According to r2SCAN+rVV10, Ba2CuScO3Te (No. 129) has an E_form of -2.64 eV per atom.

At the DFT-PBEsol level, Hf5N4Te4 (No. 10) shows a G of 52 GPa and a Young's modulus of 134 GPa.

According to DFT-r2SCAN, Co7Al11 (No. 166) has a calculated bandgap energy of 0.00 eV.

At the DFT-r2SCAN level, a (131) slab of NaY2S3 (No. 12) shows a surface formation energy of 0.57 J m-2.

At the DFT-r2SCAN level, a (10-10) slab of TiSnO3 (No. 160) shows a surface formation energy of 0.69 J m-2.

According to DFT-r2SCAN, a (10-1) slab of Ca7MgZn8O16 (No. 1) has a surface formation energy of 1.10 J m-2.

Experimentally, SnO2 (P42/mnm) has a band gap of 3.5 eV (n-type electrode). At the r2SCAN+rVV10 level, SnO2 (tin(IV) oxide) (No. 61) shows a calculated bandgap energy of 2.07 eV.

At the r2SCAN+rVV10 level, LiCr4Mo(CO)20(C2HNF2)3(CN)F2 (P1) shows a G of 6 GPa and a Young's modulus of 15 GPa.

According to r2SCAN+rVV10, HgBe4Te5 (No. 21) has a crystal density of 5.90 g/cm³, a ΔE vs. competing phases of 44 meV/atom and a cohesive energy of the solid of 3.24 eV per atom.

According to DFT-r2SCAN, half-Heusler HfNiSn (F-43m) has an E_form of -0.68 eV per atom.

At the DFT-r2SCAN level, the (013) surface of La3P2N (Pnma) shows a surface formation energy of 0.68 J m-2.

According to DFT-r2SCAN, a (111) slab of η-aluminium trifluoride has a surface formation energy of 0.87 J m-2.

In the lab, AlAsO4 (P3121) shows a volume of 13.66 Å³/atom (diffraction). According to DFT-r2SCAN, AlAsO4 (aluminum orthoarsenate) (No. 113) has a cell volume per atom of 8.9 Å^3/atom.

According to a learned potential, on slabs that it relaxed and DFT didn't, Cu4Be3Sn (P4/nmm) has a mean surface energy γ of the equilibrium morphology (slabs relaxed by ML force field, not by DFT) of 1.14 J m-2, a fractional contribution of the dominant facet family to the Wulff surface area, using MLFF-relaxed rather than DFT-relaxed slabs of 49 %, a Wulff shape flatness (MLIP-relaxed slabs, no DFT relaxation) of 2.15, an elongation of the equilibrium crystal shape from slabs relaxed with a machine-learned potential rather than DFT of 1 and a Wulff shape sphericity (MLIP-relaxed slabs, no DFT relaxation) of 0.83.

According to DFT-r2SCAN, MnIrB (No. 63) has an E_form of -0.28 eV per atom.

At the r2SCANh level, Cu3Pd12SnS7 (No. 160) shows a crystal density of 8.35 g/cm³ and a ΔE vs. competing phases of 98 meV/atom.

At the DFT-r2SCAN level, MgCr3N4 (P21/m) shows a cell volume per atom of 9.0 Å^3/atom.

Experiment gives AlN (hexagonal, P63mc) a formation enthalpy of -318.6 kJ/mol. According to DFT-r2SCAN, cubic aluminium nitride (No. 216) has an E_form of -1.61 eV per atom.

At the r2SCAN+U level, SrBi2O4 (No. 12) shows a crystal density of 6.71 g/cm³ and a ΔE vs. competing phases of 44 meV/atom.

At the r2SCAN+rVV10 level, KTh2Ga2Ge2N2 (No. 166) shows an E_form of -0.96 eV per atom.

At the DFT-HSE06 level, Ga7P7H3Cl3 (No. 8) shows a calculated smallest direct band-gap energy Eg,dir of 2.97 eV and a calculated band gap in the presence of spin-orbit coupling of 2.76 eV.

At the DFT-r2SCAN level, La2NiN (No. 63) shows an E_form of -0.89 eV per atom.

At the DFT-r2SCAN level, Hf5As4 (No. 193) shows a cell volume per atom of 18.2 Å^3/atom.

According to G₀W₀@r2SCAN, ZnAs2O4 (P21/c) (start: r²SCAN) has a smallest vertical quasi-particle gap at the G₀W₀ level with an r²SCAN reference of 6.06 eV and a smallest vertical gap minus band gap by single-shot GW on r2SCAN orbitals of 0.18 eV.